Calculated properties

Compound & Space group & Case & measured & Method & Remark & Volume [Å3/atom] \\
\hline
GaN & P-6m2, no. 187 & - & GaN (P63mc): volume 11.52 Å³/atom (diffraction) & LDA & doubtful: it relaxed to a cell whose proportions differ from the given one's by over 8% & 12.6 \\
CaCd₃Zn₂O₆ & P3m1, no. 156 & - & - & PBE & - & 15.6 \\
MnNiAsBr & P3m1, no. 156 & at 12 GPa & - & PBEsol & - & 14.7 \\
Mg₃Al₂O₆ & R3m, no. 160 & at 8 GPa & - & PBEsol & - & 10.0 \\
Ti₂TaNbRu₄ & P4/mmm, no. 123 & (001) biaxial strain, ε = +2.4% & - & PBE & - & 15.5 \\
ordered HgS₀.₅Se₀.₅ & R-3m, no. 166 & - & - & PBEsol & - & 21.7 \\
MoTe₂ & P2₁/m, no. 11 & (001) biaxial strain, ε = -1.6% & unstrained MoTe2 (P63/mmc): volume 24.96 Å³/atom (diffraction) & LDA & - & 24.7 \\
V8CN & P4/mmm & at 6 GPa & - & PET-OMAD-S (machine-learned potential) & - & 11.6 \\
Mn4Ir3RhSi4 & Pm & -0.8% uniaxial strain along [010] & - & PBE & - & 14.0 \\
ordered MoS₀.₅Se₁.₅ & P-3m1, no. 164 & - & - & GFN1-xTB (tight binding) & doubtful: it relaxed to a cell whose proportions differ from the given one's by over 8% & 19.7 \\
TaNb3N4 & C2/m & - & - & PBE & - & 10.8 \\
ordered GaP₀.₄As₀.₆ & I-4m2, no. 119 & (001) biaxial strain, ε = -2.4% & - & GFN1-xTB (tight binding) & - & 22.7 \\
Sc₂InC MAX phase & - & - & - & PET-OMAD-S (machine-learned potential) & - & 18.1 \\
ordered Ni₂In₁.₅Al₁.₅ & P2/m, no. 10 & ε_[100] = -2.4%, uniaxial & - & PBE & - & 15.9 \\
Ge2SeTe & R-3m & at 1 GPa & - & PBEsol & - & 23.1 \\
Sn₃ZnO₄ & Fmm2, no. 42 & - & - & SevenNet-0+D3(BJ) (machine-learned potential) & doubtful: it relaxed to a cell whose proportions differ from the given one's by over 8% & 16.3 \\